Calculated properties

With PBEsol, we obtain for the rubidium gold bromide Rb$_{2}$AuBr [#166] an elastic constant C33 of 17.55 GPa, an elastic constant C44 of 9.99 GPa, a Poisson's ratio (Hill average) of 0.296, a longitudinal speed of sound in a polycrystal of 2.095 km/s, a transverse speed of sound in a polycrystal of 1.127 km/s and an elastic Debye temperature of 109.1 K.

Calculations on the calcium iron silicide CaFe$_{2}$Si$_{2}$ [#139] (-1% uniaxial strain parallel to [100]) with PBEsol yield a net magnetic moment of 0.29 μB/atom.

With HSE06, we obtain for w-BN (+2.4% uniaxial strain parallel to [11$\bar{2}$0]) a computed band gap of 6.52 eV. In experiments on unstrained BN (h-BN, P63/mmc), the band gap is 6.1 eV.

With PBEsol, we obtain for Re2CoSn3 [Cmmm] (on the lattice of Mn2CoSn3) a density of states within about 0.2 eV of the Fermi level of 0.856 states/eV per atom, a spin polarisation near the Fermi level of -30.12 % and a largest spin moment on one atom of 0.424 μB.

Calculations on ordered Ga$_{0.75}$Al$_{0.25}$P [#115] with r2SCAN yield a lowest optical phonon at the zone centre (negative if imaginary) of 92.23 cm⁻¹, a mean lattice thermal conductivity at 300 K of 52.10 W/(m K), a lattice thermal conductivity across the c axis at 300 K of 55.49 W/(m K), a lattice thermal conductivity along the c axis at 300 K of 45.31 W/(m K) and a mean lattice thermal conductivity at 300 K with a single isotope of each element of 54.09 W/(m K).

With PET-MAD-S 1.6 (machine-learned potential), we obtain for the potassium indium silver fluoride KInAg$_{2}$F$_{4}$ [#6] (remark: without LO-TO splitting) a highest zone-center phonon frequency of 365 cm-1.

With r2SCAN, we obtain for HfTiZnIn intermetallic [#99] a lattice constant a of 2.988 Å, a lattice constant c of 8.204 Å, a density of 9.214 g/cm³ and a mean distance to the nearest neighbour of 2.841 Å.

Calculations on In$_{2}$Al$_{4}$Sb$_{3}$As$_{3}$ [#156] with PBEsol yield a lowest optical phonon at the zone centre (negative if imaginary) of 24.29 cm⁻¹.

With PBEsol, we obtain for the hafnium tin oxide Hf$_{2}$Sn$_{2}$O [#164] a lowest optical phonon at the zone centre (negative if imaginary) of 40.20 cm⁻¹.

Calculations on calcite (CaCO$_{3}$) (+2.25% (10$\bar{1}$0) biaxial strain) with MN12-SX yield a computed smallest direct gap of 7.225 eV.

Calculations on the sodium lutetium niobium oxide NaLu$_{2}$NbO$_{6}$ [#146] with HSE03+SOC yield a computed smallest direct gap of 5.253 eV, a shear modulus (Hill average) of 59.20 GPa, a Young's modulus (Hill average) of 150.4 GPa, an elastic constant C11 of 224.2 GPa, an elastic constant C12 of 101.7 GPa and an elastic constant C13 of 51.17 GPa.

Calculations on KBC [#187] with MN12-SX yield a computed smallest direct gap of 1.546 eV.

With LDA, we obtain for Cs$_{3}$RbPd$_{2}$Te$_{3}$Se [#1] a computed band gap of 0.72 eV.

Calculations on AuAl [P-6m2] with LDA yield a density of states within about 0.2 eV of the Fermi level of 0.285 states/eV per atom and a mean Fermi velocity of 11.49 10⁵ m/s.

With SG4, we obtain for MgZrIrTl intermetallic [#216] a volume of 18.0 Å³/atom.

Calculations on TaHfMo4 [P-3m1] with r2SCAN yield a density of states within about 0.2 eV of the Fermi level of 0.706 states/eV per atom, a Drude plasma energy (mean over directions) of 6.387 eV, a Drude plasma energy (in the basal plane) of 6.358 eV, a Drude plasma energy (along c) of 6.445 eV, a resistivity times mean free path, ρλ (mean over directions) of 7.964 10⁻¹⁶ Ω m² and a resistivity times mean free path, ρλ (in the basal plane) of 8.020 10⁻¹⁶ Ω m².

Calculations on BaIn$_{2}$Se$_{2}$Te$_{2}$ [#66] with PBEsol yield a bulk modulus of 23 GPa.

With PBEsol, we obtain for Sc$_{2}$Sn intermetallic [#194] an elastic constant C33 of 154.2 GPa, an elastic constant C44 of 42.09 GPa, a Poisson's ratio (Hill average) of 0.282, a longitudinal speed of sound in a polycrystal of 4.981 km/s, a transverse speed of sound in a polycrystal of 2.743 km/s and an elastic Debye temperature of 325.7 K.

Calculations on K$_{2}$FeGeTe$_{4}$ [#121] (-0.5% uniaxial strain parallel to [001]) with HSE06 (remark: doubtful: the cell isn't fully relaxed) yield a net magnetic moment of 0.50 μB/atom.

With r2SCAN, we obtain for the cadmium indium gallium telluride CdInGaTe$_{4}$ [#82] a computed band gap of 1.46 eV.

Calculations on LaYTe$_{2}$N$_{6}$ [#38] with rVV10 yield a computed band gap of 0.00 eV.

With r2SCAN, we obtain for the rubidium beryllium chloride RbBeCl$_{3}$ [#36] a mean electronic relative permittivity of 2.437 and a long-wavelength refractive index (mean over directions) of 1.561.

Calculations on TiS [P63/mmc] with r²SCAN+rVV10 yield a volume of 14.7 Å³/atom. As measured, it has a volume of 15.18 Å³/atom (diffraction).

Calculations on the indium niobium oxide InNbO$_{4}$ [#216] with Hartree-Fock yield a computed smallest direct gap of 13.19 eV.